First-principles data

Formula & Space group & Theory & Remark & Formation energy [eV per atom] & experiment \\
\hline
Al4As3 & R-3m & PET-OMat-S (machine-learned potential) & - & -0.14 & - \\
lithium tin tungsten telluride (Li2SnWTe6) & R3 & rSCAN & doubtful: it includes the strain energy of another functional's geometry & -0.25 & - \\
ordered InAs0.6Sb0.4 & I-4m2 & PBEsol & - & -0.13 & - \\
platinum nickel germanide (PtNi3Ge4) & P4/mmm & RPBE & - & -0.01 & - \\
Mg2SnSiO6 & R3 & r²SCAN+D3(BJ) & - & -2.66 & - \\
barium titanium tin oxide (Ba2TiSnO6) & Fm-3m & r2SCAN & doubtful: it includes the strain energy of another functional's geometry & -2.95 & - \\
SiSe2 & C2 & MACE-MPA-0 (machine-learned potential) & - & -0.28 & SiSe2 (Ibam): formation enthalpy = -180 kJ/mol (298 K, thermochemical tables) \\
strontium ruthenium hafnium oxide (Sr2RuHfO6) & P4/mmm & PBE & - & -2.57 & - \\